Simulation summary

HSE gives a neutral Fe-on-Al antisite in FeAlO4 (space group I41md) (36-atom cell) (remark: not the ground state) a computed widest gap near the Fermi level of 0.528 eV, a computed gap between filled and empty levels of 0.528 eV, a net spin moment of the cell of 19 μB and a largest spin moment on one atom of 2.680 μB. HSE gives Te replacing Ta in Ta2O5 (space group Cmmm) (dopant: Te, 12.5%) a computed widest gap near the Fermi level of 1.827 eV and a computed gap between filled and empty levels of 0.000 eV. When undoped Ta2O5 (phase not stated) is measured, the band gap is 4.0 eV (approximate). r²SCAN predicts that a neutral Ga vacancy (next to 3 As and 1 P) in Ga3P2As (space group Pmn21) (24-atom cell) has a computed widest gap near the Fermi level of 1.035 eV and a computed gap between filled and empty levels of 0.000 eV. HSE predicts that Au replacing Sn in SnS2 (space group Fd-3m) (dopant: Au, 12.5%) (remark: doubtful) has a computed widest gap near the Fermi level of 0.728 eV. Experiment gives SnS2 (P-3m1) a band gap of 2.28 eV (single crystal, p-type, halogen-free vapor transport, 5% excess sulfur). mBJ predicts that BeZn3Te4 (space group P3m1) has a computed widest gap near the Fermi level of 2.560 eV and a computed gap between filled and empty levels of 2.560 eV. DFT-LDA predicts that In2Ga3Al3N8 (space group Cm) has a computed widest gap near the Fermi level of 1.430 eV and a computed gap between filled and empty levels of 1.430 eV. HISS predicts that a neutral O interstitial in KMnF4 (space group P21/c) (24-atom cell) has a computed widest gap near the Fermi level of 4.767 eV, a computed gap between filled and empty levels of 4.767 eV, a net spin moment of the cell of 16 μB and a largest spin moment on one atom of 3.462 μB. GGA-PBEsol predicts that Ag replacing Al in chalcopyrite CuAlSe2 (1 out of 8) has a computed widest gap near the Fermi level of 0.828 eV and a computed gap between filled and empty levels of 0.000 eV. As measured, undoped CuAlSe2 (I-42d) has a band gap of 2.7 eV. HSE predicts that Rb replacing Ba (site 1 of 2) in Ba4GaTaO8 (space group Cmmm) (dopant: Rb, 25%) has a computed widest gap near the Fermi level of 3.225 eV, a computed gap between filled and empty levels of 1.241 eV, a net spin moment of the cell of 1 μB and a largest spin moment on one atom of 0.845 μB. mBJ gives KSnF3 (space group R-3) a computed widest gap near the Fermi level of 5.462 eV and a computed gap between filled and empty levels of 5.462 eV. HSE gives a neutral Rb vacancy in RbTlS (space group C2/m) (36-atom cell) a computed widest gap near the Fermi level of 2.166 eV and a computed gap between filled and empty levels of 0.000 eV. r2SCAN+rVV10 gives Pb6S5Se (space group Pmmm) a computed widest gap near the Fermi level of 0.538 eV and a computed gap between filled and empty levels of 0.538 eV. HSE gives Ga replacing Zn (site 2 of 2) in MgZn2O3 (space group P-3m1) (1 out of 16) a computed widest gap near the Fermi level of 2.919 eV and a computed gap between filled and empty levels of 0.000 eV. In experiments on MgZn2O3 (alloy, P63mc), the band gap is 3.99 eV (film, optical transmission). DD-RSH-CAM predicts that chalcopyrite ZnSiP2 (space group I-42d) has a computed widest gap near the Fermi level of 2.022 eV and a computed gap between filled and empty levels of 2.022 eV. As measured, it has a band gap of 2.13 eV (77 K, pseudodirect or indirect, weak, E perpendicular to c, possibly defect-related, absorption). HSE predicts that monoclinic LaTaO4 (space group P21/c) has a computed widest gap near the Fermi level of 5.095 eV and a computed gap between filled and empty levels of 5.095 eV. HISS gives neutral antisite Zn on the Sn sublattice in MgSnZn2O4 (space group Cm) (cell size N_atoms = 32) a computed widest gap near the Fermi level of 2.618 eV and a computed gap between filled and empty levels of 2.618 eV. DFT-LDA predicts that Cs5AgBr4 (space group I4/mmm) has a computed widest gap near the Fermi level of 1.388 eV and a computed gap between filled and empty levels of 1.388 eV. r2SCAN+D3(BJ) gives a neutral Sr-site vacancy in Sr3SbBr3 (space group Pm-3m) (cell size N_atoms = 28) a computed widest gap near the Fermi level of 2.077 eV and a computed gap between filled and empty levels of 0.000 eV. r2SCANh predicts that a neutral O-site vacancy in Rb7Au5O2 (space group Immm) (cell size N_atoms = 28) (remark: doubtful: a label or description may not fit the structure that was computed) has a computed widest gap near the Fermi level of 0.484 eV and a computed gap between filled and empty levels of 0.484 eV. GGA-PBEsol gives Mn replacing Sn in Sr2SnO4 (space group Cmce) (1 out of 4) a computed widest gap near the Fermi level of 2.032 eV and a computed gap between filled and empty levels of 2.032 eV. As measured, undoped Sr2SnO4 (Cmce) has an optical gap of 4.6 eV (roughly, at an unstated temperature, by optical absorption). r²SCAN predicts that ScInN2 (space group Pmc21) has a computed widest gap near the Fermi level of 2.106 eV and a computed gap between filled and empty levels of 2.106 eV. DD-RSH-CAM gives As replacing Bi (site 1 of 2) in β-BiTaO4 (1 out of 4) a computed widest gap near the Fermi level of 4.763 eV and a computed gap between filled and empty levels of 4.763 eV. When undoped BiTaO4 (P-1) is measured, the band gap is 2.77 eV (powder, UV-visible diffuse reflectance). HSE gives Sn replacing Ni in ilmenite-type NiTiO3 (dopant: Sn, 12.5%) (remark: not the ground state) a computed widest gap near the Fermi level of 3.038 eV, a computed gap between filled and empty levels of 0.000 eV, a net spin moment of the cell of 12 μB and a largest spin moment on one atom of 1.691 μB. GGA-PBEsol predicts that Mg2AgInSe4 (space group I-42m) has a computed widest gap near the Fermi level of 1.088 eV and a computed gap between filled and empty levels of 1.088 eV. HSE gives Ga7AlP8 (space group Cm) a computed widest gap near the Fermi level of 1.409 eV and a computed gap between filled and empty levels of 1.409 eV. DD-r2SCANH gives Cd replacing Ga in BaSr2GaO4F (space group I4/mcm) (1 out of 4) (remark: doubtful: the run may have ended in a false, metastable or unconverged electronic or spin state) a computed widest gap near the Fermi level of 5.060 eV, a computed gap between filled and empty levels of 0.000 eV and a largest spin moment on one atom of 0.251 μB. HSE06+D3(BJ) gives MgSnO2 (space group Aem2) a computed widest gap near the Fermi level of 2.076 eV and a computed gap between filled and empty levels of 2.076 eV. SCAN+rVV10 predicts that Ba substituting for Y in YPb2SbO6 (space group C2/m) (1 in 4) has a computed widest gap near the Fermi level of 2.425 eV and a computed gap between filled and empty levels of 0.000 eV. DSH+SOC predicts that a neutral Te interstitial in HgZn2Te3 (space group Pm) (24-atom cell) has a computed widest gap near the Fermi level of 1.247 eV and a computed gap between filled and empty levels of 1.247 eV. r²SCAN gives Al replacing Zn (site 2 of 2) in MgZnO2 (space group C222) (1 out of 12) a computed widest gap near the Fermi level of 2.510 eV and a computed gap between filled and empty levels of 0.000 eV. As measured, MgZnO2 (alloy, P63mc) has a band gap of 4.5 eV (film). SCAN0 predicts that neutral H at an interstitial site in Zr6CI12 (space group R-3) (cell size N_atoms = 38) (remark: doubtful) has a computed widest gap near the Fermi level of 1.371 eV and a computed gap between filled and empty levels of 1.371 eV. r2SCANh predicts that a neutral In-site vacancy (site 1 of 2) in InGaN2 (space group Cc) (cell size N_atoms = 32) has a computed widest gap near the Fermi level of 0.781 eV, a computed gap between filled and empty levels of 0.781 eV, a net spin moment of the cell of 3 μB and a largest spin moment on one atom of 0.708 μB. Measurements on In0.5Ga0.5N (alloy, wurtzite, P63mc) find a band gap of 1.75 eV (film, 295 K, optical absorption).